DFT results

GGA-PBEsol predicts that BiPbSbTe4 in #119 (at 1 GPa) has a theoretical band gap of 0.0 eV.
r2SCAN0 gives Cs2SiSe4 in #12 a theoretical band gap of 3.8 eV.
HSE gives magnesium germanium nitride in #160 a theoretical band gap of 1.3 eV. Experimentally, MgGeN2 (Pna21) has a band gap of 4.28 eV (film, optical transmittance).
r²SCAN predicts that Hf5C4N in #166 (+1.2% biaxial strain in the (0001) plane) has a theoretical band gap of 0.0 eV.
HSE predicts that cubic barium chloride in #225 has a theoretical band gap of 6.9 eV.
B3LYP gives SrHfO3 in R3m a theoretical band gap of 5.7 eV. Experimentally, SrHfO3 (cubic perovskite, Pm-3m) has a band gap of 6.1 eV.
GGA-PBE predicts that ordered TaAs0.5P0.5 in #44 (+1% biaxial strain in the (001) plane) has a theoretical band gap of 0.0 eV.
WC gives beta-germanium(IV) nitride (started as P63/m) a theoretical band gap of 2.1 eV.
PBE0 predicts that hafnium orthosilicate in #216 has a theoretical band gap of 7.2 eV. Measurements on HfSiO4 (amorphous) find a band gap of 6.0 eV.
HSE predicts that SnIn2CuO6 in #187 (at 20 GPa) has a theoretical band gap of 0.0 eV.
rSCAN gives Nb3TaCN3 in Pmm2 a theoretical band gap of 0.0 eV.
GGA-PBE gives cubic SrTiO3 in Pm-3m (+1.5% biaxial strain in the (111) plane, other dimensions held) a theoretical band gap of 1.8 eV. When unstrained SrTiO3 (Pm-3m) is measured, the band gap is 3.2 eV (powder, photoelectrochemical photocurrent spectrum).